Crystal  Symmetry  measured  Functional  Result
Ni2Pd2CoFe5  P4/mmm  -  PBEsol  lattice parameter a 2.596 Å; unit-cell parameter c 17.48 Å; density 9.417 g cm⁻³; average nearest-neighbor distance ⟨dNN⟩ 2.502 Å; shortest bond length from Fe to its first coordination sphere 2.436 Å; longest Fe bond length in the first coordination shell 2.647 Å
C26H28N4O2  P21/c  a = 6.186 Å (single crystal, 243 K, single-crystal X-ray diffraction, on the paper's own axes)  rVV10  lattice parameter a 6.084 Å; unit-cell parameter c 11.44 Å; density 1.338 g cm⁻³; average nearest-neighbor distance ⟨dNN⟩ 1.145 Å; angle between the a and c axes of the conventional cell 111.9 deg; shortest bond length from O to its first coordination sphere 1.250 Å